Computed values

When ilmenite-type LiAsO<sub>3</sub> in R-3 is calculated with SCAN, the volume is 9.4 Å³/atom. Experimentally, it has a volume of 9.48 Å³/atom (diffraction).
We ran MACE-MPA-0 (machine-learned potential) on Bi2Sb2Te5Se in Cm and found that its volume is 34.5 Å³/atom.
We ran DFT (PBEsol) on AlNb in Cmmm and found that its volume is 16.4 Å³/atom.
When Mo<sub>3</sub>VTe<sub>8</sub> in Pm is calculated with rVV10, the volume is 26.1 Å³/atom.
We ran PET-OMat-S (machine-learned potential) on InScF6 in #148 and found that its volume is 16.8 Å³/atom.
We ran DFT (PBE) on zinc-blende CdSe in F-43m and found that its volume is 29.9 Å³/atom. As measured, CdSe (P63mc) has a volume of 28.05 Å³/atom (diffraction).
When SnSi<sub>2</sub>O<sub>6</sub> in C222 is calculated with MACE-MPA-0 (machine-learned potential), the volume is 16.5 Å³/atom.
When LiTi in P4/nmm is calculated with DFT (PBEsol), the volume is 18.0 Å³/atom.
When BN in Fmm2 is calculated with DFT-LDA, the volume is 8.6 Å³/atom. Measurements on BN (F-43m) find a volume of 5.91 Å³/atom (diffraction).
We ran r2SCAN meta-GGA on Ge4Si3C in R3m and found that its volume is 18.9 Å³/atom.
We ran PET-MAD-S 1.6 (machine-learned potential) on MoIrO<sub>5</sub> in Amm2 and found that its volume is 12.9 Å³/atom.
We ran DFT (PBEsol) on Ti<sub>2</sub>NO in R-3m and found that its volume is 9.5 Å³/atom.
We ran PET-OMAD-S (machine-learned potential) on Al<sub>3</sub>PAs<sub>2</sub> in P3m1 and found that its volume is 22.0 Å³/atom.
When Al<sub>2</sub>PAs in P-4m2 is calculated with GFN1-xTB (tight binding), the volume is 21.4 Å³/atom.
We ran PBEsol+D3 on ZnGeBr6 in R3 and found that its volume is 26.6 Å³/atom.
We ran ADP (force field) on hcp Ni in P63/mmc and found that its volume is 10.9 Å³/atom. In experiments on Ni (Fm-3m), the volume is 10.94 Å³/atom (293 K, diffraction).
We ran GFN1-xTB (tight binding) on Al<sub>4</sub>GaIn<sub>2</sub>PAs<sub>6</sub> in Cm and found that its volume is 22.9 Å³/atom.
We ran PBE+D3(BJ) on Li<sub>12</sub>Cl<sub>9</sub>IBr<sub>2</sub> in C2/m and found that its volume is 17.4 Å³/atom.
When Tl<sub>4</sub>CdAs<sub>4</sub>Se in R3m is calculated with DFT (PBE), the volume is 31.8 Å³/atom.
We ran DFT (PBEsol) on Y<sub>2</sub>O<sub>2</sub>Te in I4/mmm and found that its volume is 18.6 Å³/atom.
When Cd2SeTe in Pmn21 is calculated with r2SCAN meta-GGA, the volume is 32.0 Å³/atom.
We ran DFT (PBEsol) on TiSiC<sub>2</sub> in P-4m2 and found that its volume is 11.6 Å³/atom.
We ran EAM (force field) on A15 Zr3Au in Pm-3n and found that its volume is 23.0 Å³/atom. Experiment gives it a volume of 20.64 Å³/atom (diffraction).
When 4H-Ge in P6<sub>3</sub>/mmc is calculated with DFT (PBEsol), the volume is 23.0 Å³/atom. In experiments on Ge (Fd-3m), the volume is 22.64 Å³/atom (298 K, diffraction).
We ran EAM (force field) on B2 CoTi in Pm-3m and found that its volume is 14.2 Å³/atom.
We ran DFT (PBE) on Al<sub>2</sub>Pt in I4/mcm and found that its volume is 16.4 Å³/atom. Measurements on Al2Pt (Fm-3m) find a volume of 17.20 Å³/atom (diffraction).
We ran DFT (PBEsol) on CaSrSi in Pnma and found that its volume is 29.4 Å³/atom. In experiments on CaSrSi (Pnma), the volume is 30.63 Å³/atom (diffraction).
When fcc Al is calculated with rSCAN, the volume is 16.0 Å³/atom. In experiments on Al (Fm-3m), the volume is 16.41 Å³/atom (diffraction).
When GaInSSe in R3m is calculated with PBE+D3, the volume is 26.0 Å³/atom.
We ran DFT (PBE) on Y2Sc4AlInN8 in P-1 and found that its volume is 12.2 Å³/atom.
When Ge<sub>2</sub>TeS in P4/mmm is calculated with DFT (PBEsol), the volume is 22.6 Å³/atom.
When TaTiSi<sub>4</sub> in P2<sub>1</sub>/m is calculated with r2SCAN meta-GGA, the volume is 14.5 Å³/atom.